Calculated properties

Within optB86b-vdW, zinc-blende HgSe (F-43m) is found to have an elastic tensor component C33 of 55.0 GPa, an elastic tensor component C44 of 18.7 GPa and an elastic tensor component C66 of 18.7 GPa. Experimentally, it has a C44 of 23.07 GPa (0 K, 10 MHz ultrasonic pulse-echo).

Within HSE06 hybrid DFT, molybdenum pentafluoride (MoF5) (#12) (remark: it relaxed far from the starting structure) is found to have a theoretical smallest direct gap of 2.57 eV.

Within B3LYP, srebrodolskite (dicalcium ferrite) is found to have an elastic tensor component C33 of 217 GPa, an elastic tensor component C44 of 68.9 GPa and an elastic tensor component C66 of 65.9 GPa.

perite BiClO2Pb was studied in PBE+D3, where its E_form equals -1.4 eV per atom.

Bi3O4Cl (C2/c) was studied in r2SCAN0, where its theoretical band-gap energy equals 4.8 eV. Measurements on Bi3O4Cl (C2/c) find an optical gap of 2.79 eV (powder, indirect).

jalpaite Ag3CuS2 was studied in BLYP (remark: it relaxed far from the starting structure), where its theoretical smallest direct gap equals 0.21 eV. As measured, Ag3CuS2 (I41/amd) has a band gap of 1.05 eV (room-temperature tetragonal, powder, 300 K, diffuse reflectance).

Within r2SCANh, Rh3Th7 (#186) is found to have a volume of 27 Å3/atom. Measurements on it find a volume of 27.40 Å³/atom (diffraction).

C2NiY (#38) was studied in r2SCAN+rVV10, where its speed of sound for longitudinal waves equals 7.27 km s⁻¹, its shear wave velocity equals 4.25 km s⁻¹ and its Debye temperature equals 607 K. As measured, C2NiY (Cm) has a Debye temperature of 620 K (polycrystal, calorimetric, relaxation calorimetry).

Within r2SCAN+rVV10, Tl2Cd2(SO4)3 (P213) is found to have an E_form of -1.5 eV per atom.

chalcopyrite zinc germanium phosphide (#122) was studied in PBEsol, Reuss's bound at 300 K, on the crystal relaxed again in that, where its bulk modulus B0 equals 81 GPa. As measured, it has a bulk modulus of 79 GPa (energy-dispersive x-ray diffraction in a diamond anvil cell).

Within HSE06 hybrid DFT, 3R-cuprous chromite is found to have a spin magnetic moment of Cr of 2.46 Bohr magnetons. In experiments on it, the ordered moment is 2.8 μB (for Cr, give or take 0.2, the largest moment of an elliptical helix, at 5 K, by neutron diffraction, on a single crystal).

NiTa2O6 (P42/mnm) was studied in r2SCAN, corrected for spin-orbit coupling, where its E_form equals -2.7 eV per atom.